[r²SCAN+D4] filled skutterudite CeFe4P12 in Im-3: formation enthalpy = -0.6 eV atom⁻¹
[r²SCANh] orthorhombic terbium scandate in Pnma: formation enthalpy = -3.9 eV atom⁻¹
[BEEF-vdW] NaH3Se2O6 in P21/c: formation enthalpy = -1.0 eV atom⁻¹ [experimental value: formation enthalpy = -1316.6 kJ/mol (single crystal, 298.15 K, solution/reaction calorimetry)]
[PBEsol] tetragonal Rb2Cu2TiS4 in P42/mcm: formation enthalpy = -1.1 eV atom⁻¹
[HSE06] orthorhombic bismuth selenoiodide in Pnma (remark: it relaxed far from the starting structure): formation enthalpy = -0.5 eV atom⁻¹ [experimental value: formation enthalpy = -27.2 kcal/mol, or -0.393 eV/atom (vapour pressure measurement)]
[rVV10] beta-selenium tetrachloride: formation enthalpy = -0.5 eV atom⁻¹ [experimental value: formation enthalpy = -179 kJ/mol (polycrystal, 298.15 K, solution calorimetry)]
[PBE+D3] ZrW2O8 in P213 (remark: D3 may have made this false): formation enthalpy = -2.5 eV atom⁻¹
[r2SCAN] A15 Zr3Au in Pm-3n: formation enthalpy = -0.4 eV atom⁻¹
[PET-OMat (a learned potential that was trained on PBE), at its own relaxed structure and not DFT's] NaCl-type rubidium hydride: formation enthalpy = -0.2 eV atom⁻¹ [experimental value: formation enthalpy = -13 kcal/mol (rock-salt)]
[PBE] hexagonal Pd2Ge: formation enthalpy = -0.5 eV atom⁻¹
[B3LYP] monoclinic CsBa2SnS4Cl in P21/c: formation enthalpy = -1.8 eV atom⁻¹
[HSE06] Ni2B in I4/mcm: formation enthalpy = -0.2 eV atom⁻¹ [experimental value: formation enthalpy = -63.8 kJ/mol (tetragonal, 298 K)]
[r2SCAN] monoclinic Pr2Te4O11 in C2/c: formation enthalpy = -2.0 eV atom⁻¹
[revTPSS] CsCl-type YRh: formation enthalpy = -0.8 eV atom⁻¹ [experimental value: formation enthalpy = -152 kJ/mol (298 K, high temperature calorimetry)]
[MACE-MPA-0 (a learned potential that was trained on PBE), at its own relaxed structure and not DFT's] IrGe in Pnma: formation enthalpy = -0.3 eV atom⁻¹ [experimental value: formation enthalpy = -66.21 kJ/mol, or -0.3431 eV/atom (direct synthesis calorimetry)]
[LAK] cubic lanthanum oxide: formation enthalpy = -3.7 eV atom⁻¹ [experimental value: La2O3 (P-3m1): formation enthalpy = -1795 kJ/mol, or -3.7207 eV/atom]